Calculated properties

- Ni₂AlB₂ (Cmmm): HSE06 hybrid DFT (remark: doubtful: it includes the strain energy of another functional's geometry) energy of formation -0.27 eV per atom
- MoN (Pnma): WC (remark: doubtful: it includes the strain energy of another functional's geometry) energy relative to the P63/mmc structure -4.08 meV/atom
- SnZnSe2, sheet, +1.2% biaxial strain in its plane: r2SCAN meta-GGA calculated smallest direct gap 1.708 eV
- In5Ga3N4As4 (R3m): DFT (PBEsol) energy of formation 0.03 eV per atom
- GaAlP2 (P3m1), -2% biaxial strain in the (0001) plane: DFT-LDA volume 19.5 Å³ per atom
- MgCu₂I₄ (I-42m): MS0 volume 32.5 Å³ per atom
- HfCo₄Zn₂Ge (P4/mmm), cell parameters taken from HfRu₄Zn₂Ge: DFT (PBEsol) density of states within about 0.2 eV of the Fermi level 0.631 states/eV per atom, spin polarisation near the Fermi level 5.45 %, largest spin moment on one atom 0.057 μB
- Au₂SnBi (P3m1): r2SCAN meta-GGA energy of formation -0.06 eV per atom
- YAgSeTe (R-3m): DFT (PBEsol) hole mass (harmonic mean over directions) 0.624 m_e
- GePb₅C₅Sn (Pmm2): r2SCAN meta-GGA density of states within about 0.4 eV of the Fermi level 0.157 states/eV per atom
- Mg2Ge2Se3Te3 (Cm), -1% biaxial strain in the (001) plane: DFT-LDA density of states within about 0.2 eV of the Fermi level 0.166 states/eV per atom
- TaNb₃As₂N₂ (Cm): PET-MAD-S 1.6 (machine-learned potential) lowest optical phonon at the zone centre (negative if imaginary) 135.4 cm⁻¹
- Mo3NbSe8 (P-6m2): M06-SX density of states within about 0.4 eV of the Fermi level 0.141 states/eV per atom
- Mg₂B₃ (C2/m): HSE06 hybrid DFT calculated band gap 0.00 eV
- Cd₂LuPt (Cmcm): HSE06 hybrid DFT (remark: doubtful: it includes the strain energy of another functional's geometry) energy of formation -0.71 eV per atom
- Na₄BaAs₂ (R-3m), biaxial ε∥ = +3%, (10-10) plane: DFT (PBEsol) hole mass (harmonic mean over directions) 0.181 m_e, energy relative to the unstrained cell 7.604 meV/atom, mean in-plane stress, positive in tension 1.471 GPa
- Zr2VAl3 (R-3m), spins alternating (10-10) planes: DFT (PBEsol) volume 17.3 Å³ per atom
- Bi₂SO₅ (P1): SevenNet-l3i5 (machine-learned potential) (remark: without LO-TO splitting) top optical phonon 908 cm⁻¹
- Sc4CPb2 (I4/mmm): HSEsol calculated band gap 0.00 eV
- 1T-VTe2 (P-3m1), +1% uniaxial strain along [0001]: rev-vdW-DF2 volume 24.9 Å³ per atom [experiment: unstrained VTe2 (C2/m): volume = 24.47 Å³/atom (diffraction)]
- Zn₇S₃Te₄ (R3m): BEEF-vdW (remark: doubtful: it includes the strain energy of another functional's geometry) energy of formation -0.56 eV per atom
- Ir4As4Te3Se (R3): MACE-MPA-0 (machine-learned potential) volume 19.9 Å³ per atom
- HgMg₄Se₂Te₃ (R3m): r2SCAN meta-GGA hole mass (harmonic mean over directions) 0.290 m_e
- Cu₃Se₂ (R32), cell parameters taken from Pd₃Se₂: HSE06 hybrid DFT density of states within about 0.2 eV of the Fermi level 0.809 states/eV per atom, elastic constant C11 63.00 GPa, elastic constant C12 34.65 GPa, elastic constant C13 40.92 GPa, elastic constant C33 24.62 GPa, elastic constant C44 3.96 GPa
- Ba₆Ni₅O₁₅ (R32), at a pressure of 9 GPa: HSE06 hybrid DFT largest spin moment on one atom 1.686 μB
- W₃Cr₃C₂N₄ (P3m1): r2SCAN meta-GGA energy of formation -0.12 eV per atom
- CoNiGeSi₃ (R3m): DFT (PBEsol) (remark: without LO-TO splitting) top optical phonon 375 cm⁻¹
- Mg2Zn5O7 (Imm2): HSE06 hybrid DFT calculated band gap 2.99 eV
- LuAu₂ (P6/mmm), +1.2% axial strain in the [0001] direction: r2SCAN meta-GGA lattice constant a 4.650 Å, lattice constant c 3.315 Å, density 15.22 g/cm³, mean distance to the nearest neighbour 2.842 Å, shortest distance from Au to its first shell of neighbours 2.685 Å, longest distance from Au to its first shell of neighbours 2.685 Å
- Mg₄In₄Sn (Cm): PET-OMAD-S (machine-learned potential) energy of formation -0.08 eV per atom
- Sr₂Sc₂O₅ (P4/mmm), -1% axial strain in the [100] direction: SCAN+rVV10 mean electron mass 0.75 electron masses
- RhPt₈ (I4/mmm), -1.5% axial strain in the [001] direction: GFN1-xTB (tight binding) energy relative to the unstrained cell 0.215 meV/atom, uniaxial stress, positive in tension -0.340 GPa